1. MgScPtCu (No. 216), neutral platinum-site vacancy (V_Pt), 32-atom cell, chemical potentials of the pure elements: HSE06 (remark: doubtful: it includes the strain energy of another functional's geometry) formation enthalpy 3.0 eV
2. fct CoPt: HSE06 (remark: doubtful: the cells may be in different spin or electronic states, so their differences needn't come from the stated change) density of states within about 0.4 eV of the Fermi energy 0.421 states/eV per atom, spin polarisation in the vicinity of the Fermi level -50.13 %, largest atomic spin magnetic moment 2.363 μB; vs measured: ordered moment 1.7 μB (for Co, on a powder)
3. Rb3KZnP2 (R3m): PET-MAD-S 1.6 (machine-learned potential) enthalpy of formation -0.5 eV/atom
4. Ta₂AgAl₃ (No. 194): EAM (force field) (remark: doubtful: it relaxed to a cell whose proportions differ from the given one's by over 8%) C44 18.82 GPa, Hill-averaged Poisson ratio 0.401, longitudinal wave speed c_L in a polycrystal 4.262 km s⁻¹, speed of sound (shear waves, polycrystal) 1.732 km s⁻¹, Debye temperature (elastic) 226.1 K
5. (111) vacancy-ordered double perovskite K₂TiCl₆ surface (No. 225), thickness t = 22.5 Å: LDA ionization potential 6.9 eV
6. MgCu5 (C2/m), (110) surface, 10.0 Å film: r2SCAN+rVV10 density of states within about 0.2 eV of the Fermi energy 0.335 states/eV per atom
7. YbCoIn₅ (No. 123), neutral cobalt-site vacancy (V_Co), supercell size: 28 atoms: HSE06 (remark: doubtful) density of states within about 0.4 eV of the Fermi energy 0.329 states/eV per atom
8. Hg₂Zn₃Se₅ (No. 44): r2SCAN atomic volume 25 Å³ per atom
9. CrIr₂Rh (No. 119), neutral chromium on the rhodium site (Cr_Rh), supercell size: 32 atoms: r2SCAN density of states within about 0.4 eV of the Fermi energy 0.926 states/eV per atom, spin polarisation in the vicinity of the Fermi level 17.19 %, largest atomic spin magnetic moment 2.374 μB
10. In₈N₅P₃ (No. 6), neutral hydrogen at an interstitial site (Hᵢ), supercell size: 32 atoms: r2SCAN density of states within about 0.4 eV of the Fermi energy 0.077 states/eV per atom
11. Hf4PdGa (P4/mcc), Cd substituting for Pd, 1 in 4: MACE-MPA-0 (machine-learned potential) substitutional energy 1.8 eV
12. Mg₂Co₃CuO₆ (No. 6): PET-OMat-S (machine-learned potential) (remark: not the ground state) shear modulus (VRH average) 69.80 GPa, aggregate Young's modulus Y (VRH) 179.2 GPa, highest zone-center phonon frequency of the computed cell 533.0 cm^-1, Hill-averaged Poisson ratio 0.283, longitudinal wave speed c_L in a polycrystal 6.535 km s⁻¹, speed of sound (shear waves, polycrystal) 3.593 km s⁻¹
13. InGaSSe (Pmn21), (100) surface, 11.7 Å film: PBEsol conduction band minimum below the vacuum level 4.5 eV
14. (110) Mg₂NiAg surface (No. 225), thickness t = 8.9 Å: EAM (force field) surface energy 0.5 J m⁻²
15. AuCu6Sn5 (Pm): r2SCAN length of lattice vector a 4.098 angstrom, b-axis length 5.047 angstrom, c-axis lattice parameter 10.68 angstrom
16. (11-20) YScCu₂O₄ surface (No. 164), thickness t = 8.4 Å: HISS theoretical band gap E_g 3.9 eV
17. Ti6RuAlC4 (P-6m2), Sn substituting for Al, 1 in 4: r2SCAN+D3(BJ)-ATM density of states within about 0.4 eV of the Fermi energy 0.361 states/eV per atom
18. (010) CsNa₂H₂F surface (No. 71), thickness t = 11.5 Å: PBEsol surface energy 0.2 J m⁻²
19. (010) BaCu₂P₄ surface (No. 70), thickness t = 10.0 Å: r2SCAN+SOC density of states within about 0.2 eV of the Fermi energy 0.147 states/eV per atom
20. InGa₅P₆ (No. 6), neutral gallium on the phosphorus site (Ga_P) (site 1 of 6), supercell size: 24 atoms: r2SCAN mean outward displacement of first-shell atoms from the defect site 0.062 angstrom, largest displacement magnitude among host-lattice atoms 0.116 angstrom
21. SrIrGe3 (I4mm), (100) surface, 6.7 Å film: r2SCAN+SOC density of states within about 0.2 eV of the Fermi energy 0.524 states/eV per atom
22. GdNbO₄ (No. 15), gold dopant on a niobium site (Au_Nb), sublattice concentration 1/4: PBEsol total spin moment m_s of the cell 28 μB, largest atomic spin magnetic moment 6.855 μB
23. V₂CdBr₆, neutral bromine-site vacancy (v_Br) (next to 3 V) in a sheet, supercell size: 27 atoms: PBEsol (remark: not the ground state) ionization potential 4.4 eV
24. TaNbCo₂P₂ (No. 31): SevenNet-l3i5 (machine-learned potential) atomic volume 13 Å³ per atom
25. SrMg₂Sn₂ (No. 129), neutral magnesium-site vacancy (V_Mg) (4-fold site), supercell size: 30 atoms: r2SCAN density of states within about 0.4 eV of the Fermi energy 0.300 states/eV per atom
26. Hf₆NS (No. 163), neutral sulfur-site vacancy (V_S), 32-atom cell, chemical potentials of the pure elements: PBEsol formation enthalpy 3.4 eV
27. Ni4Zn (I4/m): HSE06 net magnetic moment μ 0.5 Bohr magnetons per atom
28. (001) Sn₃GeO₈ surface (No. 71), thickness t = 10.0 Å: r2SCAN theoretical smallest direct gap 1.459 eV
29. Fe₅Si (No. 123): PBEsol (remark: doubtful: it relaxed to a cell whose proportions differ from the given one's by over 8%) net magnetic moment μ 1.5 Bohr magnetons per atom
30. Ti₁₀PtSb₅ (No. 97), neutral titanium on the antimony site (Ti_Sb) (next to 10 Ti), supercell size: 32 atoms: r2SCAN mean outward displacement of first-shell atoms from the defect site -0.084 angstrom, largest displacement magnitude among host-lattice atoms 0.224 angstrom
31. SrCuO2 (Cmcm): PBEsol density of states within about 0.4 eV of the Fermi energy 0.178 states/eV per atom
32. MgZr₄Cu (No. 123), neutral zirconium on the copper site (Zr_Cu), supercell size: 24 atoms: r2SCAN density of states within about 0.4 eV of the Fermi energy 0.956 states/eV per atom